First-principles data

SiO2 (Cc), -2.4% uniaxial strain along [010]
functional: PET-OMat-S (machine-learned potential)
atomic volume: 15.3 Å3/atom
experiment: unstrained SiO2 (Cc): volume 14.74 Å³/atom (diffraction)

Al2PAs (P3m1)
functional: DFT-PBEsol
atomic volume: 21.7 Å3/atom

rhombohedral PbSnS₂ (No. 166), +1.5% equibiaxial strain in (11-20), other strain components zero
functional: PBEsol0
remark: doubtful: the step to a band edge, which was taken from another method's bands, may not hold here
calculated band gap Eg: 0.00 eV
experiment: unstrained PbSnS2 (Pnma): optical gap 1.05 eV

trigonal ZrSSe (No. 156), in the SnSSe lattice
functional: PBE+D3(BJ)
compression modulus: 34 GPa

trigonal CdZnO₂ (No. 156)
functional: DFT-r2SCAN
unit-cell parameter a: 3.396 Å
lattice constant c: 11.27 Å
density: 6.192 g cm⁻³
mean nearest-neighbour distance: 2.043 Å
distance from zinc to the closest atom in its first coordination shell: 1.944 Å
d_max from Zn to its first coordination shell: 2.040 Å

gamma-silicon nitride (No. 227)
functional: BLYP
orientationally averaged effective hole mass (harmonic average): 0.830 m_0

paraelectric LN
functional: SevenNet-l3i5+D3(BJ) (machine-learned potential)
atomic volume: 10.9 Å3/atom
experiment: volume 10.29 Å³/atom (diffraction)

L10 NiFe (P4/mmm), -1% biaxial strain in the (001) plane
functional: EAM (force field)
lowest ω_opt(Γ) (< 0 if imaginary): 365.9 cm⁻¹

cubic Zn₄Se₃S (No. 215)
functional: PET-OMat-S+D3(BJ) (machine-learned potential)
atomic volume: 21.8 Å3/atom

zinc-blende aluminium phosphide
functional: DFT-PBEsol
atomic volume: 20.5 Å3/atom

rhombohedral AgLiNb₂O₆ (No. 146), in the NaLiNb₂O₆ lattice
functional: optB88-vdW
remark: doubtful
orientationally averaged effective hole mass (harmonic average): 2.020 m_0

Sr2N (R-3m), on the lattice of Ca2N
functional: DFT-PBE
electronic density of states near the Fermi level (within about 0.2 eV): 0.359 states/eV per atom
Fermi velocity averaged over the Fermi surface: 4.167 10⁵ m/s
unscreened plasma energy averaged over polarisation directions: 2.693 eV
ħω_p,ab: 3.104 eV
free-carrier plasma energy in the c direction: 1.574 eV
orientationally averaged ρλ figure of merit: 29.85 10⁻¹⁶ Ω m²

Na2TaNbO6 (R3), +0.75% biaxial strain in the (0001) plane
functional: DFT-PBE
remark: doubtful
orientationally averaged effective hole mass (harmonic average): 2.733 m_0

rhombohedral MgZnTe₂ (No. 166)
functional: DFT (LDA)
atomic volume: 24.2 Å3/atom

orthorhombic TiVSiGe (No. 25)
functional: DFT-r2SCAN
remark: doubtful: it relaxed to a cell whose proportions differ from the given one's by over 8%
atomic volume: 14.4 Å3/atom

trigonal In₂AlN₂Sb (No. 156)
functional: PBE+D3(BJ)
ΔHf: -0.30 eV per atom

GeSn2N4 (P21/m), +1.8% shear strain between [100] and [010]
functional: DFT-PBEsol
ΔE vs. the undeformed cell: 0.487 meV per atom
shear stress component: 0.575 GPa

W2Mo (P-3m1), -1.5% biaxial strain in the (0001) plane
functional: DFT-PBE
lowest ω_opt(Γ) (< 0 if imaginary): 165.7 cm⁻¹

MoCoSi (F-43m)
functional: SevenNet-0 (machine-learned potential)
compression modulus: 183 GPa

γ-Zn₃P₂O₈
functional: PET-OMat-S (machine-learned potential)
atomic volume: 12.9 Å3/atom
experiment: Zn3P2O8 (C2/c): volume 12.80 Å³/atom (diffraction)

cubic BTO
functional: PBE0
calculated lowest direct bandgap: 4.014 eV
experiment: band gap 3.41 eV (thermal gap from high-temperature equilibrium conductivity (above 600 C), conductivity minimum vs PO2)

trigonal InGaAs₂ (No. 156)
functional: r²SCANh
calculated band gap Eg: 0.53 eV
experiment: Ga0.5In0.5As (alloy, F-43m): band gap 0.81 eV

trigonal ZrSnSe₄ (No. 164)
functional: DFT (LDA)
lowest ω_opt(Γ) (< 0 if imaginary): 27.95 cm⁻¹

SnPtSe₄, isolated sheet
functional: DFT (LDA)
CBM depth below vacuum: 4.88 eV

Dy₂NiRuO₆ double perovskite
functional: PBE+U
unit-cell parameter a: 5.286 Å
lattice parameter b: 5.738 Å
lattice constant c: 9.248 Å
β (conventional cell): 124.8 degrees

triclinic Cd₄S₂TeSe (No. 1)
functional: TPSS
remark: doubtful: it includes the strain energy of another functional's geometry
total energy minus that of the Pm configuration in which 46% of pairs are unlike: 4.029 meV per atom

rhombohedral Y₂InGaO₆ (No. 146), under 16 GPa
functional: WC
remark: doubtful
orientationally averaged effective hole mass (harmonic average): 2.286 m_0

trigonal Al₃P₂As (No. 156), [0001] axis strained uniaxially by +1%
functional: DFT-PBEsol
unit-cell parameter a: 3.909 Å
lattice constant c: 9.691 Å
density: 2.820 g cm⁻³
mean nearest-neighbour distance: 2.391 Å
distance from phosphorus to the closest atom in its first coordination shell: 2.381 Å
d_max from P to its first coordination shell: 2.389 Å

In2AlBAs4 (Cm)
functional: PET-OMAD-S (machine-learned potential)
ΔHf: -0.02 eV per atom

hexagonal TmAgGe (No. 189), (0001) in-plane biaxial strain of -1.5%
functional: DFT (LDA)
electronic density of states near the Fermi level (within about 0.2 eV): 3.896 states/eV per atom
near-EF spin polarization: -88.84 %
highest spin moment of any atom: 1.372 μ_B
ΔE vs. the undeformed cell: 3.328 meV per atom
average in-plane stress (tensile positive): -2.065 GPa
experiment: TmAgGe (P-62m): ordered moment 6.3 μB (for Tm, give or take 0.1, at 2 K, by neutron diffraction, on a single crystal)

monoclinic HfPbSi₄N₈ (No. 6)
functional: r²SCAN+rVV10
electron band mass: 0.49 m_0

orthorhombic In₃PAsSb (No. 44), +1.5% equibiaxial strain in (100), other strain components zero
functional: PET-MAD-S 1.6 (machine-learned potential)
ΔE vs. the undeformed cell: 5.202 meV per atom
average in-plane stress (tensile positive): 1.810 GPa